R8 Si (R-3) by DFT-LDA → average volume per atom 17.7 Å^3/atom [measured: Si (Fd-3m): volume = 20.02 Å³/atom (diffraction)]
WC-type MoN (P-6m2), +2% uniaxial strain along [1-100], other dimensions held by r²SCAN → density of states within about 0.2 eV of the Fermi energy 0.552 states/eV per atom, average vF 6.218 10⁵ m/s, total energy per atom referenced to zero strain 7.543 meV atom⁻¹, uniaxial stress σ (positive in tension) 11.94 GPa
trigonal Ge₇C (P3m1) by GFN1-xTB (tight binding) → density of states within about 0.4 eV of the Fermi energy 0.155 states/eV per atom
monoclinic titanium orthosilicate (C2/m) by r²SCAN → shortest Ti–neighbor distance in the first coordination shell 1.880 Å, distance from titanium to the furthest atom in its first coordination sphere 1.958 Å
trigonal InGaAlN₃ (P3m1), -0.75% isotropic strain within the (0001) plane by GGA-PBE → out-of-plane strain normal to (0001) 0.343 %
NiCl2, sheet, +1.2% biaxial strain in its plane by GGA-PBE → electron affinity 5.55 eV
monoclinic W₄Se₇S (Cm) by PBE+D3(BJ) → unit-cell edge length a 26.07 Å, b 3.264 Å, unit-cell parameter c 5.652 Å, mass per unit volume 9.336 g/cc, mean nearest-neighbour distance 2.503 Å, conventional unit cell angle β 102.5 degrees
HfWO4 (P4/mmm) by GGA-PBEsol → ΔEf -2.50 eV/atom
rhombohedral Cs₆OBr₄ (R3̄c) by GGA-PBE → average volume per atom 45.6 Å^3/atom
WMoS4, sheet, -0.75% biaxial strain in its plane by RPBE → calculated minimum vertical band gap 1.820 eV
Zr₃Cl₄F₂, free-standing 2D crystal by PW91 (remark: doubtful) → CBM effective mass 0.96 m₀
TaNbMo2P4 (Pmm2) by MACE-MPA-0 (machine-learned potential) → lowest zone-center optical phonon frequency (negative if imaginary) 82.89 1/cm
orthorhombic TiVSi₄ (Amm2), -1.2% isotropic strain within the (010) plane by vdW-DF-cx (remark: doubtful: the k-mesh, or the interpolation on it, may be too coarse) → density of states within about 0.2 eV of the Fermi energy 0.505 states/eV per atom
cubic KBaHfNbO₆ (F4̄3m) by MACE-MPA-0 (machine-learned potential) → average volume per atom 14.1 Å^3/atom
HfO2 (P42/nmc), at 2 GPa by PBE0@PBE → calculated minimum vertical band gap 7.301 eV [measured: HfO2 (phase not stated) at ambient pressure: smallest direct gap = 5.9 eV]
hexagonal WSi2 (P6222) by HSEsol → calculated minimum vertical band gap 1.168 eV